Calculated properties

With GW (G0W0 from HSE06), we obtain for In2SnTe in I-42d (start: HSE06) a calculated VBM–CBM gap of 0.35 eV.
With r2SCAN+U, we obtain for Ni4(PO4)3 in P21/c a calculated VBM–CBM gap of 0.00 eV.
Calculations on AgCoO2 in P63/mmc with r2SCAN+U yield a calculated VBM–CBM gap of 1.73 eV.
Calculations on Sc2MgN in Cmcm with r2SCAN yield a calculated VBM–CBM gap of 0.00 eV.
Calculations on KLiZnO2 in C2/m with DD-r2SCANH with spin-orbit coupling yield a calculated VBM–CBM gap of 5.68 eV.
With HSEsol, we obtain for ordered MgSiAs1.5P0.5 in C2 a calculated VBM–CBM gap of 1.71 eV.
With an optimally tuned hybrid with spin-orbit coupling, we obtain for Hg3WO6 in P-1 a calculated VBM–CBM gap of 2.59 eV.
Calculations on AgZn2GaSe4 in I-42m with r2SCANh yield a calculated VBM–CBM gap of 1.88 eV.
Calculations on chalcostibite copper antimony disulphide with HSE06 yield a calculated VBM–CBM gap of 1.62 eV. When CuSbS2 (Pnma) is measured, the optical gap is 1.5 eV (surface oxidised to antimony oxide, optical measurements).
Calculations on PdSe (palladium monoselenide) in P4_2/m with r2SCAN yield a calculated VBM–CBM gap of 0.00 eV. As measured, it has a band gap of 0.2 eV (B34, polycrystal, thermal gap, n-type).
With HSE06, we obtain for NH3 (azane) in P2_12_12_1 a calculated VBM–CBM gap of 6.13 eV.
With r2SCAN+rVV10, we obtain for KCu4Sb2 in R-3m a calculated VBM–CBM gap of 0.00 eV.
Calculations on rock-salt ZnS in Fm-3m with HSE06 yield a calculated VBM–CBM gap of 0.73 eV. When ZnS (zinc blende, F-43m) is measured, the band gap is 3.7 eV.
With r2SCANh, we obtain for KOsF6 (potassium hexafluoroosmate(V)) in R-3 a calculated VBM–CBM gap of 3.44 eV.
Calculations on Na3BS3 (sodium orthothioborate) in C2/c with HSE06 yield a calculated VBM–CBM gap of 3.63 eV.
With HSE06, we obtain for 2H β-cuprous thiocyanate a calculated VBM–CBM gap of 3.50 eV. As measured, it has a band gap of 3.6 eV.